Ga3Al2As5 in I-4m2, -1.5% uniaxial strain along [100] by TPSS => volume 23.1 Å³ per atom
PbSi6C3Ge4 in #44 by PET-OMAD-S (machine-learned potential) => volume 17.4 Å³ per atom
Au2CuSn in #225, P = 4 GPa by PET-OMat-S (machine-learned potential) => volume 17.6 Å³ per atom
FeCdIn5 in #40 by DFT-PBEsol => volume 21.6 Å³ per atom
Sc8BiSbTe6 in #42, under uniaxial strain of -2% in the [010] direction by SevenNet-0 (machine-learned potential) => volume 25.9 Å³ per atom
NbAs2 in #12, -3% biaxial strain parallel to (100) by DFT (r2SCAN) => volume 17.4 Å³ per atom [measured: unstrained NbAs2 (C2/m): volume 18.01 Å³/atom (295 K, diffraction)]
Mo3S2Te4 in P3m1, at 1.5 GPa by rev-vdW-DF2 => volume 22.6 Å³ per atom
ordered SrHf0.5Ti0.5O3 in #123 by mBEEF => volume 13.0 Å³ per atom
K2HfRuO6 in Fm-3m by MACE-MPA-0 (machine-learned potential) => volume 13.1 Å³ per atom
Hf2TaMoS8 in P3m1 by DFT (LDA) => volume 18.8 Å³ per atom
Sr2YRuO6 in #12 by SevenNet-0 (machine-learned potential) => volume 14.2 Å³ per atom
CuAl2-type AgIn2 by HSE12s => volume 22.8 Å³ per atom [measured: volume 22.17 Å³/atom (diffraction)]
KInBa2Br6 in #146 by PET-OMAD-S (machine-learned potential) => volume 40.9 Å³ per atom
CdZn6Te7 in R3m by DFT-PBEsol => volume 28.8 Å³ per atom
I in #139 by vdW-DF2 => volume 45.0 Å³ per atom [measured: I (Cmce): volume 42.63 Å³/atom (diffraction)]
BeZnTe2 in #115, -1.5% biaxial strain parallel to (001) by WC => volume 24.4 Å³ per atom
CdLi2SiTe4 in #121 by DFT-PBEsol => volume 29.7 Å³ per atom
NaTaF6 in #225, +1% biaxial strain parallel to (111) by DFT-PBEsol => volume 18.9 Å³ per atom
MgV2O2F8 in #12, P = 1 GPa by rev-vdW-DF2 => volume 13.7 Å³ per atom
Sn5Se6 in #166 by rev-vdW-DF2 => volume 26.9 Å³ per atom
Mg3S2Se in #9 by DFT (r2SCAN) => volume 23.7 Å³ per atom
ordered TiNiSi0.5Ge0.5 in #11, P = 4 GPa by DFT (r2SCAN) => volume 13.0 Å³ per atom
Hg2SO4 in #13, +2.4% biaxial strain parallel to (001) by rev-vdW-DF2 => volume 17.4 Å³ per atom [measured: unstrained Hg2SO4 (P2/c): volume 16.61 Å³/atom (diffraction)]
Hf3B4 in #71, P = 15 GPa by PET-OMat-S (machine-learned potential) => volume 10.9 Å³ per atom